Formula  Symmetry  Case  Method  Remark  Result  measured
tetragonal RuTiCa$_2$O$_6$  I4/m, tetragonal  -  PBE  -  ΔH$_f$ -2.46 eV per atom  -
cubic TiYO$_3$  Pm$\bar{3}$m, cubic  -  r2SCAN  -  electronic density of states near the Fermi level (within about 0.2 eV) 0.371 states/eV per atom  -
orthorhombic ordered Hf$_{0.25}$Zr$_{0.75}$O$_2$  C222, orthorhombic  -  LDA+U  doubtful  hole effective mass m$_h$* harmonically averaged over directions 1.156 m_0  -
Sn₄SSeTe₆  Pm, no. 6  -  PET-MAD-S 1.6 (machine-learned potential)  doubtful: it includes the strain energy of another functional's geometry  ΔH$_f$ -0.16 eV per atom  -
orthorhombic ordered AlP$_{0.8}$As$_{0.2}$  Imm2, orthorhombic  uniaxially strained by -1% along [100]  PBEsol  -  a 3.861 Å; lattice parameter b 19.50 Å; lattice constant c 5.535 Å; volumetric mass density 2.660 g/cm3; nearest-neighbor distance averaged over all atoms 2.374 Å; minimum first-shell distance around As 2.426 Å  -
cubic ordered Cd$_{0.25}$Hg$_{0.75}$Te  P$\bar{4}$3m, cubic  -  SevenNet-l3i5 (machine-learned potential)  -  VRH shear modulus G 12.06 GPa; E$_{VRH}$ 32.33 GPa; C11 42.75 GPa; C12 29.18 GPa; C44 17.73 GPa; polycrystalline Poisson's ratio ν (Hill average) 0.340  -
monoclinic SnCd$_3$Pt$_3$Sb  Pm, monoclinic  ε$_{biax}$ = -1% in the (100) plane  PET-OMat-S (machine-learned potential)  -  volume 21.1 Å^3/atom  -
t-HfO$_2$  -  -  PBEsol  -  ΔH$_f$ -3.70 eV per atom  HfO2 (P21/c): formation enthalpy = -1145 kJ/mol (298 K, Barin thermochemical tables)
hexagonal Pt$_2$Si  P6$_3$/mmc, hexagonal  under 3 GPa  PBE  -  a 4.093 Å; volumetric mass density 15.50 g/cm3; nearest-neighbor distance averaged over all atoms 2.516 Å  Pt2Si (α, ZrH2 type, I4/mmm) at ambient pressure: density = 15.196 g/cm³ (at 34 at.% Si, X-ray density)
monoclinic Al$_4$GaYN$_6$  Cm, monoclinic  -  HSE06  -  computed band gap 4.06 eV  -
orthorhombic ordered Zr$_{0.5}$Ti$_{0.5}$N  Cmmm, orthorhombic  ε$_{biax}$ = -1% in the (010) plane  r2SCAN  -  volume 10.7 Å^3/atom  -
hexagonal ordered Ta$_{0.5}$Nb$_{0.5}$N  P$\bar{6}$m2, hexagonal  -  PBE  -  volume 11.0 Å^3/atom  -